Simulation summary

Compound  Symmetry  System  Method  Result  measured
Cs2Cd2Cl3I3  P-4m2, No. 115  -  GGA-PBE  ρ 4.343 g/cm³; mean nearest-neighbour distance 3.033 Å; a-axis lattice constant 5.714 Å; unit cell dimension c 11.45 Å; mean distance between the cadmium site and the 6 closest atoms 2.862 Å  -
TiVO4  Imm2  -  GGA-PBE  ρ 3.964 g/cm³; mean nearest-neighbour distance 1.915 Å; a-axis lattice constant 3.709 Å; unit cell dimension b 3.827 Å; unit cell dimension c 9.607 Å; minimum V–neighbor distance d_min 1.895 Å  -
LuNiC2  Amm2, No. 38  -  GGA-PBE  ρ 9.169 g/cm³; mean nearest-neighbour distance 1.817 Å; a-axis lattice constant 3.481 Å; unit cell dimension b 4.496 Å; unit cell dimension c 5.964 Å; mean distance between the nickel site and the 4 closest atoms 1.952 Å  a = 3.447, b = 4.473, c = 5.979 Å (orthorhombic CeNiC2-type, Amm2 setting, powder XRD, on the paper's own axes)
ScYAl2O6  R32, No. 155  -  GGA-PBEsol  ρ 4.835 g/cm³; mean nearest-neighbour distance 1.931 Å; a-axis lattice constant 5.191 Å; unit cell dimension c 12.53 Å; mean distance between the scandium site and the 3 closest atoms 2.070 Å  -
Pt6InP  P4/mmm, No. 123  -  GGA-PBE  ρ 17.15 g/cm³; mean nearest-neighbour distance 2.770 Å; a-axis lattice constant 4.040 Å; unit cell dimension c 7.807 Å; mean distance between the phosphorus site and the 12 closest atoms 2.779 Å  -
W3ZrSe8  Pmm2, No. 25  -  PBE+D3(BJ)  ρ 8.488 g/cm³; mean nearest-neighbour distance 2.558 Å; a-axis lattice constant 3.353 Å; unit cell dimension b 12.71 Å; unit cell dimension c 5.851 Å; mean distance between the zirconium site and the 6 closest atoms 2.644 Å  -
Ga2Ta3  P4/mbm, No. 127  -  GGA-PBEsol  ρ 14.02 g/cm³; mean nearest-neighbour distance 2.547 Å; a-axis lattice constant 6.827 Å; unit cell dimension c 3.468 Å; average distance from the Ga site to its first coordination shell 2.432 Å  -
MgAl2O4 spinel  Fd-3m  -  GGA-PBEsol  ρ 3.549 g/cm³; mean nearest-neighbour distance 1.926 Å; a-axis lattice constant 8.106 Å; mean distance between the aluminum site and the 6 closest atoms 1.923 Å  density 3.6 g/cm³ (spinel, 298 K), a = 8.08 Å (spinel, 299 K, X-ray diffraction)
ordered InAs0.5Sb0.5  P-4m2, No. 115  -  GGA-PBE  ρ 5.367 g/cm³; mean nearest-neighbour distance 2.748 Å; a-axis lattice constant 4.534 Å; unit cell dimension c 6.417 Å; mean distance between the arsenic site and the 4 closest atoms 2.717 Å  -
TaVS5  Pm, No. 6  -  GGA-PBEsol  ρ 4.652 g/cm³; mean nearest-neighbour distance 2.283 Å; a-axis lattice constant 4.593 Å; unit cell dimension b 4.152 Å; unit cell dimension c 7.343 Å; conventional unit cell angle β 91.54 °  -
HfS2  Pa-3  -  PBE+D3(BJ)  ρ 6.621 g/cm³; mean nearest-neighbour distance 2.555 Å; a-axis lattice constant 6.244 Å; minimum Hf–neighbor distance d_min 2.555 Å  HfS2 (hexagonal, P-3m1): density 6.03 g/cm³ (theoretical density)
Ni5CuSe6  R-3  -  GGA-PBE  ρ 7.282 g/cm³; mean nearest-neighbour distance 2.496 Å; a-axis lattice constant 6.473 Å; unit cell dimension c 15.66 Å; mean distance between the nickel site and the 8 closest atoms 2.537 Å  -
ZrNb3Si4  Pmm2, No. 25  -  GGA-PBEsol  ρ 6.287 g/cm³; mean nearest-neighbour distance 2.603 Å; a-axis lattice constant 3.609 Å; unit cell dimension b 7.573 Å; unit cell dimension c 4.661 Å; average distance from the Nb site to its first coordination shell 2.837 Å  -
Tl3BiF6  Fm-3m, No. 225  -  GGA-PBE  ρ 6.585 g/cm³; mean nearest-neighbour distance 2.546 Å; a-axis lattice constant 9.811 Å; mean distance between the bismuth site and the 6 closest atoms 2.267 Å  -
Rb2PtGe2  P-3m1, No. 164  -  r²SCAN  ρ 4.041 g/cm³; mean nearest-neighbour distance 2.762 Å; a-axis lattice constant 5.970 Å; unit cell dimension c 6.807 Å; average distance from the Ge site to its first coordination shell 2.181 Å  -
NaNO2 (sodium nitrite)  Imm2, No. 44  -  GGA-PBEsol  ρ 2.159 g/cm³; mean nearest-neighbour distance 1.566 Å; a-axis lattice constant 3.550 Å; unit cell dimension b 5.417 Å; unit cell dimension c 5.519 Å; mean distance between the sodium site and the 7 closest atoms 2.493 Å  density 2.17 g/cm³ (293 K, from specific gravity), a = 3.518, b = 5.382, c = 5.535 Å (120 K, on the paper's own axes)
GaH2F  P4/mmm, No. 123  -  GGA-PBE  ρ 3.202 g/cm³; mean nearest-neighbour distance 1.787 Å; a-axis lattice constant 3.437 Å; unit cell dimension c 3.984 Å; mean distance between the gallium site and the 4 closest atoms 1.718 Å  -
Mg2GaIn3O8  R-3m, No. 166  -  r²SCAN  ρ 5.737 g/cm³; mean nearest-neighbour distance 2.042 Å; a-axis lattice constant 6.257 Å; unit cell dimension c 15.13 Å; mean distance between the magnesium site and the 4 closest atoms 2.021 Å  -
ScAlN2  Pmn21  Pm order with 50% unlike pairs  GGA-PBE  ρ 3.397 g/cm³; mean nearest-neighbour distance 1.952 Å  -
AuScSTe  R3m, No. 160  -  GGA-PBE  ρ 5.992 g/cm³; mean nearest-neighbour distance 2.532 Å; a-axis lattice constant 4.294 Å; unit cell dimension c 20.91 Å; average distance from the Sc site to its first coordination shell 2.399 Å  -
Nb2CN  P4/mmm  -  GGA-PBEsol  ρ 8.187 g/cm³; mean nearest-neighbour distance 2.205 Å  -
ZnCu2P2  I4/mmm, No. 139  -  GGA-PBEsol  ρ 5.930 g/cm³; mean nearest-neighbour distance 2.387 Å; a-axis lattice constant 3.880 Å; unit cell dimension c 9.465 Å; mean distance between the zinc site and the 16 closest atoms 3.005 Å  -
Al2PSb  P3m1  -  GGA-PBEsol  ρ 3.495 g/cm³; mean nearest-neighbour distance 2.459 Å; a-axis lattice constant 4.103 Å; unit cell dimension c 20.21 Å; mean distance between the antimony site and the 4 closest atoms 2.601 Å  -
FeS (iron(II) sulfide)  P63/mmc, No. 194  -  GGA-PBEsol  ρ 6.162 g/cm³; mean nearest-neighbour distance 2.282 Å; a-axis lattice constant 3.295 Å; unit cell dimension c 5.037 Å; mean distance between the sulfur site and the 6 closest atoms 2.282 Å  FeS (troilite, hexagonal, P-62c): density 4.67 g/cm³